First-principles data

1. CuAu<sub>2</sub>Sc<sub>3</sub> (P4/mmm): DFT (PBEsol) C33 150.6 GPa, C44 56.18 GPa, Poisson's ratio ν<sub>H</sub> in the Hill approximation 0.333, speed of sound (longitudinal, polycrystalline) 4.275 km s⁻¹, S-wave velocity of the polycrystalline material 2.138 km s⁻¹, Debye temperature from elastic constants 271.8 K
2. CuO (P42/mmc): hybrid DFT (HSE06) mean atomic volume 11 Å3/atom [observed: CuO (C2/c): volume = 10.11 Å³/atom (diffraction)]
3. AuScO<sub>3</sub> (Cmmm), neutral vacancy on the gold sublattice (VAu) (site 2 of 2), 30-atom cell: vdW-DF2 (remark: doubtful: the run may have ended in a false, metastable or unconverged electronic or spin state) calculated largest energy gap near the Fermi level 0.602 eV, calculated energy gap between occupied and unoccupied states 0.000 eV
4. Fe3Ge (Fm-3m), Ag substituting for Fe (next to 8 Fe), 1 in 24: DFT (PBEsol) a-axis length 5.665 Å, average distance from the dopant site to its 8 nearest neighbors 2.498 Å, change in cell volume per atom 1.774 %
5. Hg<sub>3</sub>MgS<sub>3</sub>Se (11-20) (R3m), 4.2 Å film: hybrid DFT (HSE06) calculated min. direct gap 2.461 eV
6. Ga<sub>2</sub>InB<sub>2</sub>As<sub>5</sub> (Cm): HISS calculated largest energy gap near the Fermi level 0.401 eV, calculated energy gap between occupied and unoccupied states 0.401 eV
7. wolframite TaInO<sub>4</sub> (P2/c), substitutional carbon on the oxygen site (CO) (next to 1 In and 2 Ta), 1 in 16: BLYP calculated energy gap between occupied and unoccupied states 0.751 eV
8. Zr6TeSSe10 (P1): rev-vdW-DF2 ΔE<sub>mix</sub> vs. Cm Zr<sub>3</sub>SSe<sub>5</sub> and Cm Zr<sub>3</sub>TeSe<sub>5</sub> 2.013 meV atom⁻¹
9. ZnCuIrSr (R3m): DFT (r2SCAN) formation enthalpy -0.3 eV/atom
10. Bi<sub>2</sub>SrO<sub>6</sub> (11-20) (P-31m), 8.4 Å film: HSE06@PBE calculated min. direct gap 2.304 eV
11. CuBaSi (P-6m2), substitutional palladium on the copper site (PdCu), 1 in 12: hybrid DFT (HSE06) energy of substitution -1.1 eV
12. NiTi<sub>3</sub>Zr<sub>3</sub>Sb<sub>2</sub> (P31m): hybrid DFT (HSE06) density of electronic states g(E) within roughly 0.4 eV on either side of the Fermi level 0.616 states/eV per atom